Simulation summary

compound, symmetry, case, experiment, functional, bulk modulus [GPa]
tetragonal SnSi3, P-4m2, constrained to the GeSi3 lattice, -, PET-OMat-S (machine-learned potential), 113
rock-salt YSb, Fm-3m, on the lattice of YBi, YSb (Fm-3m): bulk modulus = 58 GPa (synchrotron powder X-ray diffraction under pressure), MACE-MPA-0 (machine-learned potential), 46